First-principles data

orthorhombic YScS3 in Pnma by r2SCAN+rVV10 => net magnetization 0.00 Bohr magnetons per atom
Mn3Si2Te6 in P-31c by DFT (r2SCAN) => shear modulus G 23 GPa, Young's modulus of elasticity 56 GPa
Mg3BN3 in P63/mmc by r2SCAN+rVV10 => volume per atom 12.3 Å³/atom; vs lab value: volume 12.46 Å³/atom (diffraction)
trigonal MgSnI4 in P3m1 by r2SCAN+rVV10 => ΔHf -0.82 eV per atom
Ta4N5 in I4/m, (001) surface by r2SCAN+rVV10 => surface energy γ 1.84 J m⁻²
zb-GaN layer (thickness d = 10 µm, doping N = 2 × 10¹⁵ cm⁻³) by DFT (PBEsol) => formation energy relative to the binaries 6.5 meV atom⁻¹
tetragonal BeGa2Se4 in P-42m by HSE06+D3 => calculated electronic band gap 2.39 eV
monoclinic Li2PtO3 in C2/m by hybrid DFT (HSE06) => calculated minimum direct band gap 3.81 eV; vs lab value: band gap 2.3 eV (UV-visible reflectance)
tetragonal Co5Si2B in I4/mcm by DFT (r2SCAN) => largest local moment 1.44 μB, magnetic polarization J 0.76 T, absolute value of the spin polarization at EF 35 %
CsRbF in P-3m1 by vdW-DF3-opt2 => energy barrier for interlayer sliding 0.10 meV Å⁻², interlayer slip barrier (harder-to-shear interface if there are two) 0.34 meV Å⁻²
Ge:Ga (N_Ga = 10^20.6 cm⁻³, T_growth = 700 °C) by r2SCAN (remark: in holes, at the solubility limit) => log10 of the maximum achievable doping in cm⁻³ 20.82
rhombohedral LaTh3N5 in R3m by DFT (r2SCAN) => mass per unit volume 9.56 g/cm3, formation energy ΔEcp relative to the most competing phases 1 meV atom⁻¹, cohesive energy 6.83 eV per atom